Calculated properties

- YAg4Ga (space group F-43m): r2SCAN ρ 8.416 g/cm3, mean nearest-neighbour (NN) spacing 2.897 Å, unit cell dimension a 7.751 Å, average distance from the Ga site to its 16 nearest neighbors 3.249 Å
- Mg3Cu3Ge (space group R-3m, No. 166): PET-MAD-S 1.6 (machine-learned potential) isotropic shear modulus μ (Hill approximation) 34.97 GPa, VRH-averaged elastic modulus E 90.23 GPa, C11 129.6 GPa, C12 54.97 GPa, C13 34.50 GPa, C33 138.2 GPa
- ZrSi2O6 (space group P-31m, No. 162): LDA mean atomic volume 9.2 Å^3/atom
- SrCaCl2Br2 (space group P-1, No. 2): HSE12 calculated band-gap energy 6.57 eV
- Mg2CdZnTe4 (space group P-4m2, No. 115), at 1.5 GPa: r2SCAN (remark: without LO-TO splitting) highest phonon wavenumber at q = 0 (without LO–TO splitting) 301 1/cm
- Nb2MoZn (space group P4/mmm, No. 123): optB88-vdW minimum optical phonon frequency ω_min at the Γ point (imaginary modes negative) 132.7 1/cm
- FeSi2 (space group P4/mmm), -2% uniaxial strain along [001]: vdW-DF3-opt1 (remark: without LO-TO splitting) highest phonon wavenumber at q = 0 (without LO–TO splitting) 584 1/cm
- Pt2Si (diplatinum silicide) (space group I4/mmm, No. 139): PBEsol intrinsic resistivity at 300 K 4.2 μΩ cm; vs lab value: Pt2Si (I4/mmm): resistivity 35.2 μΩ cm (film, 295 K, four-point probe)
- PdNiGe (space group P4/nmm, No. 129): PBEsol density of electronic states g(E) within roughly 0.2 eV on either side of the Fermi level 0.166 states/eV per atom, direction-averaged ω_p 3.336 eV, ω_p (basal plane) 3.391 eV, ħω_p,c 3.223 eV, direction-averaged resistivity scaling figure of merit (ρ_0λ) 27.66 10⁻¹⁶ Ω m², (ρλ)_ab 25.88 10⁻¹⁶ Ω m²
- KLiTa2O6 (space group Fm-3m): r2SCAN average electron effective mass 0.42 m_e
- YInSTe (space group R3m, No. 160): WC calculated E_g^dir 1.791 eV
- HgZn3STe3 (space group Amm2): PBEsol (remark: without LO-TO splitting) highest phonon wavenumber at q = 0 (without LO–TO splitting) 277 1/cm
- Zn2ScAl3O8 (space group R-3m, No. 166): HSE06 (remark: without LO-TO splitting) highest phonon wavenumber at q = 0 (without LO–TO splitting) 738 1/cm
- KZn2GaSe4 (space group I-4, No. 82): evGW0@PBEsol calculated band-gap energy 1.62 eV
- gamma-CuI (space group F-43m), at 1 GPa: GFN1-xTB (tight binding) calculated E_g^dir 2.705 eV; vs lab value: CuI (F-43m) at ambient pressure: band gap 2.95 eV (298 K)
- TlAu2Sb (space group R-3m, No. 166): LAK density of electronic states g(E) within roughly 0.2 eV on either side of the Fermi level 0.451 states/eV per atom, average Fermi velocity 9.600 10⁵ m/s
- ZrCo4Cu (space group F-43m, No. 216): PBEsol unit cell dimension a 6.644 Å, ρ 8.846 g/cm3, mean nearest-neighbour (NN) spacing 2.475 Å, mean nearest-neighbour (NN) distance of cobalt for a coordination number of 6 2.349 Å
- MgY2Rh2 (space group Immm, No. 71), at 3 GPa: r2SCAN density of electronic states g(E) within roughly 0.2 eV on either side of the Fermi level 0.494 states/eV per atom
- K6OPo2 (space group P-3m1): PBEsol bulk modulus 16 GPa
- Co2Pt2IrAl (space group P4mm), on the lattice of Co2Pt2NiAl: PBEsol net magnetic moment μ 0.53 μB/atom
- MoSeTe (space group R3m, No. 160): rev-vdW-DF2 unit cell dimension a 3.425 Å, c-axis lattice parameter 20.25 Å, ρ 7.324 g/cm3, mean nearest-neighbour (NN) spacing 2.607 Å, shortest Mo–X distance (X in the first shell) 2.548 Å, d_max from Mo to its first coordination shell 2.725 Å
- BaLa2Se3 (space group P-3m1, No. 164): PBEsol ΔH_f -2.03 eV/atom
- trigonal silver dicyanamide (space group P3121, No. 152), +2% uniaxial strain along [1-100]: HSE06 calculated band-gap energy 4.55 eV
- Ni2SnO4 (space group Fd-3m): PBEsol+DMFT (remark: not the ground state) maximum long-time d-shell magnetic moment in the paramagnetic phase 1.873 Bohr magnetons, maximum instantaneous local moment of a d shell 1.907 Bohr magnetons
- Sn2O3 (tin sesquioxide) (space group R-3, No. 148), +2.4% biaxial strain in the (0001) plane, other dimensions held: rVV10 energy relative to the unstrained structure 11.32 meV per atom, mean biaxial stress (tension positive) 4.167 GPa
- TaMo (space group Fd-3m, No. 227): r²SCAN-L mean atomic volume 16.8 Å^3/atom
- VMo2 (space group C2/m, No. 12): r2SCAN minimum optical phonon frequency ω_min at the Γ point (imaginary modes negative) 187.2 1/cm
- WC-type zirconium monotelluride, -1.5% uniaxial strain along [11-20]: r2SCAN density of electronic states g(E) within roughly 0.2 eV on either side of the Fermi level 0.140 states/eV per atom, energy relative to the unstrained structure 1.675 meV per atom, axial stress under uniaxial loading (tensile positive) -1.547 GPa
- HfTiInN (space group P-3m1, No. 164): WC density of electronic states g(E) within roughly 0.2 eV on either side of the Fermi level 0.413 states/eV per atom
- SrYAl4 (space group F-43m, No. 216), -1% biaxial strain in the (110) plane: PBEsol minimum optical phonon frequency ω_min at the Γ point (imaginary modes negative) 139.0 1/cm
- CdAlSbSe (space group R3m, No. 160): HSE06 calculated E_g^dir 1.234 eV
- Cs2SrPb2Se4 (space group C2/m, No. 12): HSE06 (remark: without LO-TO splitting) highest phonon wavenumber at q = 0 (without LO–TO splitting) 180 1/cm